Simulation summary

Ag<sub>2</sub>GaBiGeO<sub>6</sub> (space group C2) | MACE-MPA-0 (machine-learned potential) (remark: without LO-TO splitting) | top zone-centre optical mode: 607 1/cm
In<sub>4</sub>SnSe<sub>4</sub> (space group Pa-3) | BEEF-vdW | V/N: 31.7 Å^3/atom
C<sub>14</sub>H<sub>18</sub>Cu<sub>2</sub>Cl<sub>4</sub>N<sub>2</sub> (space group C2/m), cell parameters taken from C<sub>14</sub>H<sub>18</sub>Au<sub>2</sub>Cl<sub>4</sub>N<sub>2</sub> | HSE06+D3 | calculated lowest direct bandgap: 1.501 eV
V2FeIr9 (space group P4/mmm) | r2SCAN (remark: not the ground state) | ΔH<sub>f</sub>: -0.39 eV per atom
CuGa<sub>2</sub>Te<sub>4</sub> (space group P-42m) | LDA | minimum optical phonon frequency ω<sub>min</sub> at the Γ point (imaginary modes negative): 56.36 1/cm
La<sub>2</sub>CrAlO<sub>6</sub> (space group P4/mmm), cell parameters taken from Ac<sub>2</sub>CrAlO<sub>6</sub> | PBEsol | second-order elastic constant C<sub>44</sub>: 103.4 GPa | largest atomic spin magnetic moment: 2.374 μ_B | Poisson's ratio (Voigt–Reuss–Hill average): 0.231 | polycrystalline P-wave velocity: 6.882 km/s | polycrystalline shear wave velocity: 4.072 km/s | elastic Debye temperature θ<sub>D</sub>: 592.6 K
CsIF<sub>2</sub> (space group R-3m) | PET-MAD-S 1.6 (machine-learned potential) | second-order elastic constant C<sub>11</sub>: 20.67 GPa | second-order elastic constant C<sub>12</sub>: 9.48 GPa | second-order elastic constant C<sub>13</sub>: 10.42 GPa | second-order elastic constant C<sub>33</sub>: 17.56 GPa | second-order elastic constant C<sub>44</sub>: -1.74 GPa
Cr<sub>2</sub>TaMoC<sub>4</sub> (space group Pmm2), Pmm2 configuration, 22% heteroatomic pairs | r2SCAN | a-axis length: 2.862 angstrom | lattice parameter b: 5.447 angstrom | c lattice constant: 4.959 angstrom | calculated density: 9.214 g/cm^3 | average nearest-neighbor distance: 2.091 angstrom
rock-salt YN (space group Fm-3m), (110) in-plane biaxial strain of -0.8% | PBEsol (remark: doubtful: the gap is so narrow that the bands may be crossed or inverted) | calculated lowest direct bandgap: 0.388 eV; vs experimental value: unstrained YN (Fm-3m): smallest direct gap 1.45 eV (powder, optical absorption edge)
MgZn<sub>5</sub>Se<sub>6</sub> (space group P-62m) | HSE06 | V/N: 23.4 Å^3/atom
PbSn2S3 (space group P-3m1), -1.5% uniaxial strain along [1-100] | HSEsol | calculated band gap: 0.00 eV
4H-ZnS, +2% [0001] uniaxial strain | Stillinger-Weber (force field) | V/N: 19.9 Å^3/atom; vs experimental value: unstrained ZnS (4-layer polytype, P63mc): volume 19.81 Å³/atom (diffraction)
Co<sub>2</sub>NiPd (space group P4/nmm) | EAM (force field) | V/N: 12.1 Å^3/atom
CuAl<sub>3</sub>P<sub>2</sub>S<sub>2</sub> (space group P-4m2) | PBEsol+U+SOC | elastic Debye temperature θ<sub>D</sub>: 455.4 K
C9H9ClN2O2 (space group P-1), +2.4% biaxial strain in the (001) plane, other dimensions held | rVV10 (remark: doubtful) | CBM effective mass: 2.91 m_0
PtCo<sub>2</sub>Pd (space group P3m1), cell parameters taken from FeCo<sub>2</sub>Pd | PBEsol | average nearest-neighbor distance: 2.441 angstrom | average distance from the Pt site to its 12 nearest neighbors: 2.616 angstrom